Calculated properties

Within HSE06@PBE, SnGe$_2$O$_6$ in C2, monoclinic is found to have a calculated VBM–CBM gap of 4.46 eV.
Within r2SCAN, K$_3$Li$_2$VF$_9$ in Amm2, orthorhombic is found to have a magnetic moment of 0.07 Bohr magnetons per atom.
Within LDA, 2H delafossite CuInO$_2$ is found to have a C$_{33}$ of 345.6 GPa, a C$_{44}$ of 11.66 GPa, a Poisson's ratio (Voigt–Reuss–Hill average) of 0.398, a polycrystalline P-wave velocity of 5.336 km s⁻¹, a transverse wave speed c$_T$ in a polycrystalline solid of 2.200 km s⁻¹ and a θ$_D$^el of 312.0 K.
Within rev-vdW-DF2, cotunnite-type SnCl$_2$ (+1.5% (100) biaxial strain) is found to have a hole effective mass (harmonic mean over directions) of 1.403 m₀, an E(ε) − E(0) of 0.944 meV atom⁻¹ and a mean in-plane stress (negative in compression) of 0.549 GPa.
An isolated sheet of ordered GeTe$_{0.75}$S$_{0.25}$ (biaxial in-plane strain ε = +1.6%) was studied in PBE, where its EA equals 3.51 eV.
Within MACE-MPA-0 (machine-learned potential), InSbTe$_4$ in Cmmm, orthorhombic is found to have a lowest zone-center optical phonon frequency (negative if imaginary) of -48.71 cm-1.
Within r2SCAN, NaAlSTe in Pmm2, orthorhombic is found to have an electron effective mass m* of 0.28 m₀.
Within PET-OMat-S (machine-learned potential), Ce2TeS in P4/mmm is found to have a bulk elastic modulus of 46 GPa.
Within r2SCAN+D3(BJ)-ATM, Ca$_2$H$_3$PO$_6$ in P$\bar{6}$2m, hexagonal is found to have a formation energy per atom of -2.14 eV per atom.
Within r2SCAN, Ni$_2$Zn$_2$SbAs in P4mm, tetragonal is found to have an electronic density of states near the Fermi level (within about 0.2 eV) of 0.394 states/eV per atom.
Measurements on Sb (Pm-3m) at ambient pressure find a volume of 31.55 Å³/atom (diffraction). Sb in Pm$\bar{3}$m, cubic (at 2 GPa) was studied in LDA, where its cell volume per atom equals 27.3 Å³ per atom.
Within PBE, MnCoPd$_3$Ni$_3$ in P4mm, tetragonal (-1% [001] uniaxial strain) is found to have a cell volume per atom of 13.0 Å³ per atom.
Within PBEsol, In2ScGa2AlN6 in Cm (+0.5% uniaxial strain along [001]) is found to have a hole effective mass (harmonic mean over directions) of 1.158 m₀, an E(ε) − E(0) of 0.174 meV atom⁻¹ and a uniaxial stress σ (positive in tension) of 0.908 GPa.
ordered MnS$_{0.5}$Se$_{0.5}$ in P$\bar{6}$m2, hexagonal (-2% [1$\bar{1}$00] uniaxial strain) was studied in PBEsol, where its cell volume per atom equals 15.6 Å³ per atom.
ordered W$_{0.5}$Mo$_{0.5}$Si$_2$ in P2, monoclinic was studied in PBEsol, where its unit-cell parameter a equals 4.580 Å, its unit-cell edge length b equals 6.591 Å, its c equals 7.937 Å, its ρ equals 8.153 g/cm^3, its nearest-neighbor distance averaged over all atoms equals 2.556 Å and its cell angle beta (conventional cell) equals 90.02 degrees.
In$_2$AlP$_3$ in Imm2, orthorhombic was studied in PBE0@PBE, where its calculated VBM–CBM gap equals 2.70 eV.
Hf$_2$Si$_2$PCl in P4mm, tetragonal was studied in PET-OMAD-S (machine-learned potential), where its lowest zone-center optical phonon frequency (negative if imaginary) equals 99.83 cm-1.
Within PBE, TiWC$_2$ in P4/mmm, tetragonal is found to have a θ$_D$^el of 696.9 K.
Within LDA, YPb3 in Pm-3m (remark: doubtful) is found to have an electronic density of states near the Fermi level (within about 0.2 eV) of 0.505 states/eV per atom.
When Sr2TiO4 (I4/mmm) at ambient pressure is measured, the volume is 13.58 Å³/atom (diffraction). Within PBEsol, layered perovskite Sr$_2$TiO$_4$ (at 6 GPa) is found to have a cell volume per atom of 12.9 Å³ per atom.
Within PBEsol, CdZnSnO$_4$ in Imma, orthorhombic is found to have a unit-cell parameter a of 6.171 Å, a unit-cell edge length b of 6.414 Å, a c of 9.070 Å, a ρ of 6.670 g/cm^3, a nearest-neighbor distance averaged over all atoms of 2.055 Å and a shortest Zn–neighbor distance in the first coordination shell of 1.974 Å.
Within PBE, Cs$_2$SnICl$_5$ in I4mm, tetragonal is found to have a hole effective mass (harmonic mean over directions) of 1.271 m₀.
ordered GaTe$_{0.25}$Se$_{0.75}$ in P3m1, trigonal (+1.5% [11$\bar{2}$0] uniaxial strain) was studied in LDA, where its cell volume per atom equals 25.4 Å³ per atom.
Within r2SCAN, AgIn in R$\bar{3}$m, rhombohedral is found to have an electronic density of states near the Fermi level (within about 0.4 eV) of 0.344 states/eV per atom.
Experimentally, GaSb (F-43m) has a shear modulus of 35.4 GPa (zincblende, isotropic polycrystal average), a Young's modulus of 85 GPa (polycrystal, 298 K), a C11 of 88.39 GPa (single crystal, 298 K), a C12 of 40.4 GPa (single crystal, 298 K, adiabatic), a C44 of 43.2 GPa (300 K) and a Knoop hardness of 4.41 GPa. Within PBE, zinc-blende GaSb in F-43m is found to have a G$_{Hill}$ of 28.75 GPa, a VRH Young's modulus of 71.02 GPa, a C$_{11}$ of 71.90 GPa, a C$_{12}$ of 31.14 GPa, a C$_{44}$ of 36.19 GPa and an empirical-model Hv of 4.341 GPa.
Within LDA, In$_4$GaAlAs$_6$ in P3m1, trigonal (under biaxial strain of +2.4% in the (0001) plane, other dimensions fixed) is found to have a nearest-neighbor distance averaged over all atoms of 2.559 Å, a shortest Al–neighbor distance in the first coordination shell of 2.457 Å and a maximum first-shell Al–neighbour separation r$_{max}$ of 2.566 Å.
Within r2SCAN, BaPbF$_4$ in R$\bar{3}$m, rhombohedral is found to have a calculated min. direct gap of 5.358 eV.
BaSrF4 in P4/mmm (+2% biaxial strain in the (100) plane) was studied in PET-MAD-S 1.6 (machine-learned potential), where its E(ε) − E(0) equals 5.349 meV atom⁻¹ and its mean in-plane stress (negative in compression) equals 2.260 GPa.
Experimentally, unstrained BP (zinc blende, F-43m) has a highest zone-centre phonon of 794 cm⁻¹ (300 K, Raman scattering). wurtzite BP (-3% [11$\bar{2}$0] uniaxial strain) was studied in PBE (remark: without LO-TO splitting), where its top zone-centre optical mode equals 831 cm-1.
Within PBE, Ca$_3$HfCAs$_2$ in P$\bar{6}$m2, hexagonal is found to have a cell volume per atom of 24.3 Å³ per atom.
Zr$_5$SiN$_8$ in R$\bar{3}$m, rhombohedral was studied in PBE (remark: doubtful), where its hole effective mass (harmonic mean over directions) equals 0.620 m₀.
ThSb in Pm$\bar{3}$m, cubic was studied in r2SCAN (remark: without LO-TO splitting), where its top zone-centre optical mode equals 111 cm-1.